MS-B86bl predicts that HfV₂WN₄ [Pmm2, no. 25] (remark: doubtful: it includes the strain energy of another functional's geometry) has a formation energy of -0.85 eV/atom.
r2SCAN predicts that Sc₂CuAgSe₄ [Cm, no. 8] (under 6 GPa) (remark: without LO-TO splitting) has a highest-frequency Γ mode without LO–TO splitting of 300 cm⁻¹.
LDA predicts that La₄S₂TeSeH₄ [C2/m, no. 12] has a m_e* of 0.38 m0.
r2SCAN gives Cu₂MgSiS₄ [I-42m, no. 121] a formation energy of -0.86 eV/atom.
B3LYP gives ordered Si₀.₂₅Ge₀.₇₅C [P-43m, no. 215] a calculated E_g of 3.19 eV.
HSE06 gives CaNi2InZn2 [P-3m1] (remark: without LO-TO splitting) a highest-frequency Γ mode without LO–TO splitting of 198 cm⁻¹.
r2SCAN gives GdSc₅TeO₁₂ [P1, no. 1] an isotropic aggregate V_P of 7.291 km s⁻¹, an isotropic aggregate V_S of 3.918 km s⁻¹ and a θ_D from the mean sound velocity of 571.2 K.
HSE06 predicts that Ba₂CaV₂O₈ [R-3m, no. 166] (at the lattice parameters of Ba₂SrV₂O₈) has a calculated E_g of 5.46 eV.
r2SCAN gives Zn₂CdTe₃ [Cmc2₁, no. 36] a mass density of 5.654 g/cm^3, an average nearest-neighbour interatomic distance of 2.680 angstrom, a lattice parameter a of 13.25 angstrom, a b lattice parameter of 7.653 angstrom, a c of 7.252 angstrom and a Zn-site bond length averaged over the 4 nearest neighbours of 2.652 angstrom.
When Ba2In2O5 (Ima2) is measured, a = 16.754, b = 6.105, c = 5.973 Å (diffraction, on the paper's own axes). r2SCAN gives brownmillerite barium indate (-1% equibiaxial strain in (001)) a lattice parameter a of 16.54 angstrom, a b lattice parameter of 6.074 angstrom, a c of 6.034 angstrom, a mass density of 6.402 g/cm^3, an average nearest-neighbour interatomic distance of 2.208 angstrom and a shortest In–neighbor distance in the first coordination shell of 2.031 angstrom.
PBEsol gives V₂Cu₂C [R-3m, no. 166] a bulk modulus K of 178 GPa.
PBEsol gives CuSn₂ [C2/m, no. 12] a mass density of 8.208 g/cm^3, an average nearest-neighbour interatomic distance of 2.797 angstrom, a lattice parameter a of 5.386 angstrom, a b lattice parameter of 9.452 angstrom, a c of 5.464 angstrom and a β angle of the conventional unit cell of 118.9 °.
PET-MAD-S 1.6 (machine-learned potential) gives ordered Hf₀.₅Zr₀.₅Si₂C₃ [Cm, no. 8] a mean atomic volume of 12.0 A^3/atom.
PBEsol+D3 predicts that Al3Ga2PAs4 [Imm2] (at 0.5 GPa) has a calculated E_g of 1.36 eV.
PBEsol predicts that LaAgGa₂ [R-3m, no. 166] has a bulk modulus K of 74 GPa.
vdW-DF-C09 gives Nb₂MoRu [Fm-3m, no. 225] a minimum optical phonon frequency ω_min at the Γ point (imaginary modes negative) of 192.8 cm⁻¹.
PET-OMat-S+D3(BJ) (machine-learned potential) predicts that TeBiBr [P3m1, no. 156] has a mean atomic volume of 34.4 A^3/atom.
PBEsol predicts that PdPtF₆ [R-3, no. 148] (under uniaxial strain of +1% in the [0001] direction) has a N(E) within ~0.2 eV of E_F of 1.164 states/eV per atom, a strain energy E_s of 0.134 meV per atom and an applied uniaxial stress (σ > 0 for tension) of 0.380 GPa.
rVV10 gives Sn₅SiP₆ [Cm, no. 8] a N(E) within ~0.4 eV of E_F of 0.126 states/eV per atom, a Voigt–Reuss–Hill shear modulus of 20.74 GPa, a Hill Young's modulus E_H of 52.20 GPa, a maximum zone-centre phonon frequency ω_max of the modelled cell of 400.8 cm⁻¹, an excess enthalpy over a mechanical mixture of R3m SnP and R3m SiP of 20.60 meV per atom and a Voigt-Reuss-Hill Poisson ratio ν_VRH of 0.259.
r2SCAN gives Al3GaP2Bi2 [C2] a formation energy of -0.29 eV/atom.
Experiment gives unstrained SiC (cubic, F-43m) a smallest direct gap of 6.0 eV (300 K). DD-RSH-CAM predicts that 33R-silicon carbide [R3m, no. 160] (+3% equibiaxial strain in (0001)) (remark: doubtful: the result may have an error that comes from the set-up or the analysis) has a calculated minimum direct band gap of 5.242 eV.
revPBE0 predicts that titanium orthosilicate (TiSiO₄) [Cmmm, no. 65] has a calculated E_g of 3.45 eV.
HSE06 gives Cu₂GeSSe₂ [Cmc2₁, no. 36] a mean atomic volume of 20.7 A^3/atom.
PBEsol gives HfMo₃C₄ [Cmmm, no. 65] (at the lattice parameters of HfTa₃C₄) a N(E) within ~0.2 eV of E_F of 0.572 states/eV per atom.